DFT results

Compound, Space group, Theory, Remark, Result, experimental value
ReMn2Cu3Al6, "C2/m, No. 12", DFT (PBE), -, shortest distance from Mn to its first shell of neighbours 2.564 Å; longest distance from Mn to its first shell of neighbours 3.264 Å, -
orthorhombic BaBr2, "Pnma, No. 62", DFT (PBEsol), -, volume 33 Å³/atom, volume = 33.90 Å³/atom (diffraction)
LaY5Ta2O14, C2/m, DFT (PBE), -, hole mass (harmonic mean over directions) 1.962 m_e, -
Fe2PtNi9, "Cmmm, No. 65", EAM (force field), without LO-TO splitting, highest zone-center phonon 312 cm-1, -